ordered Al<sub>0.5</sub>In<sub>0.5</sub>GaO<sub>3</sub> (R3), substitutional tin on the gallium site (site 1 of 2), 1 in 8 by r2SCAN => theoretical largest E<sub>g</sub> near the Fermi energy 2.955 eV, theoretical HOMO-LUMO gap 0.000 eV
ordered In<sub>0.25</sub>Ga<sub>0.75</sub>As<sub>0.5</sub>Sb<sub>0.5</sub> (Amm2), neutral antimony antisite on the arsenic site, 32-atom cell, from the pure elements by r2SCAN+rVV10 (remark: doubtful: it includes the strain energy of another functional's geometry) => formation energy E<sub>f</sub> 0.2 eV
GeSiSn (P3m1), substitutional bismuth on the germanium site (next to 1 Ge and 3 Sn), 1 in 8 by PBE => energy of substitution 1.0 eV
Y2GeSiO7 (Cm) by PBE => formation energy from the elements -2.9 eV per atom
Br<sub>3</sub>GaIn<sub>3</sub> (Pm-3m), substitutional germanium on the gallium site, 1 in 4 by LDA (remark: doubtful) => DOS near E<sub>F</sub> (about ±0.4 eV) 0.267 states/eV per atom
ordered Al<sub>0.5</sub>In<sub>1.5</sub>GaTe<sub>2</sub>S<sub>2</sub> (Pm) by PBE => formation energy from the elements -0.4 eV per atom
Fe2Ni3 (Immm), (001) surface, 6.3 Å film by PET-OMat-S (machine-learned potential) => surface energy 2.4 J/m^2
ordered Sn<sub>0.5</sub>Ge<sub>0.5</sub>S<sub>0.5</sub>Se<sub>0.5</sub> (R3m), (11-20) surface plane, 4.0 Å film by HSE06@PBE => electron affinity χ 3.5 eV
Nb2WCN2 (P3m1), neutral Nb vacancy (next to 6 N), 24-atom cell by PBE => average outward breathing displacement of the defect's nearest neighbours 0.083 Å, maximum atomic displacement in the host lattice 0.139 Å
GaBNSb (Pmn21) by PBEsol => formation energy from the elements 0.0 eV per atom
Cs2AgBiCl6 double perovskite (Fm-3m), Si substituting for Bi, 1 in 4 by PBE => lattice parameter a 10.86 Å, mean dopant-site bond length (CN = 6) 2.286 Å, volume change per atom -2.247 %
N<sub>3</sub>Nb<sub>2</sub>Ta (R32), (10-10) surface plane, 7.4 Å film by PBE => mean nearest-neighbor separation 2.147 Å, film thickness measured between the outermost atomic centers 5.737 Å, minimum atomic pair distance r<sub>min</sub> 2.047 Å
TiCoO3 (R-3) by PBE (remark: doubtful) => maximum site-projected spin moment 2.545 μ_B [lab value: ordered moment = 3.08 μB (ilmenite, for Co, 1.5 K, neutron powder diffraction)]
AlAs<sub>6</sub>Ga<sub>4</sub>In (Cm), (0 1 0) surface plane, 18.2 Å film by LDA => theoretical minimum direct energy gap 0.931 eV
ordered PdPtSi<sub>0.5</sub>Ge<sub>1.5</sub> (Pm) by PBEsol => DOS near E<sub>F</sub> (about ±0.4 eV) 0.275 states/eV per atom, mixing enthalpy with respect to Pmc21 PdPtGe<sub>2</sub> and Pmc21 PdPtSi<sub>2</sub> 7.812 meV/atom
ordered In<sub>0.5</sub>Al<sub>0.5</sub>P<sub>0.5</sub>As<sub>0.5</sub> (Pm), neutral indium antisite on the arsenic site (site 2 of 3), 24-atom cell, from the pure elements by AM05 (remark: doubtful: it includes the strain energy of another functional's geometry) => formation energy E<sub>f</sub> 2.6 eV